CsCl-type CoAl, uniaxial strain ∥ [111]: +3%
functional: EAM (force field)
remark: without LO-TO splitting
highest phonon wavenumber at q = 0 (without LO–TO splitting): 379 cm⁻¹

Sn7Si5 (P3m1)
functional: SevenNet-l3i5 (machine-learned potential)
remark: without LO-TO splitting
highest phonon wavenumber at q = 0 (without LO–TO splitting): 394 cm⁻¹

FePt3Co2 (Pmmm)
functional: EAM (force field)
remark: without LO-TO splitting
highest phonon wavenumber at q = 0 (without LO–TO splitting): 243 cm⁻¹

1T-SnSe2, uniaxial strain ∥ [1-100]: +3%
functional: SevenNet-0+D3(BJ) (machine-learned potential)
remark: without LO-TO splitting
highest phonon wavenumber at q = 0 (without LO–TO splitting): 193 cm⁻¹

ordered Sn0.625Si0.375 (P-43m)
functional: GFN1-xTB (tight binding)
remark: without LO-TO splitting
highest phonon wavenumber at q = 0 (without LO–TO splitting): 356 cm⁻¹

ZnO (P42/mmc)
functional: DFT (PBEsol)
remark: without LO-TO splitting
highest phonon wavenumber at q = 0 (without LO–TO splitting): 615 cm⁻¹
experimental value: ZnO (P63mc): highest zone-centre phonon = 552 cm⁻¹ (the silent B1 mode, at 10 K, by inelastic neutron scattering, on a single crystal)

Ag4AuCuSn2 (Amm2)
functional: PET-OMat-S (machine-learned potential)
remark: without LO-TO splitting
highest phonon wavenumber at q = 0 (without LO–TO splitting): 143 cm⁻¹

ordered KTa0.5Nb0.5O3 (P4/mmm), (110)-plane biaxial strain: +1%, cell clamped out of plane
functional: PET-MAD-S 1.6 (machine-learned potential)
remark: without LO-TO splitting
highest phonon wavenumber at q = 0 (without LO–TO splitting): 707 cm⁻¹

ScPb2TaO6 (Pmm2)
functional: SevenNet-0 (machine-learned potential)
remark: without LO-TO splitting
highest phonon wavenumber at q = 0 (without LO–TO splitting): 718 cm⁻¹
experimental value: ScPb2TaO6 (Fm-3m): highest zone-centre phonon = 830 cm⁻¹ (Raman scattering)

CaZn2P2 (P-3m1)
functional: DFT (PBEsol)
remark: without LO-TO splitting
highest phonon wavenumber at q = 0 (without LO–TO splitting): 298 cm⁻¹

cubic Li3Bi
functional: PBE+D3(BJ)
remark: without LO-TO splitting
highest phonon wavenumber at q = 0 (without LO–TO splitting): 344 cm⁻¹

Sn2Ge3Si3 (R3m)
functional: PET-OMAD-S (machine-learned potential)
remark: without LO-TO splitting
highest phonon wavenumber at q = 0 (without LO–TO splitting): 375 cm⁻¹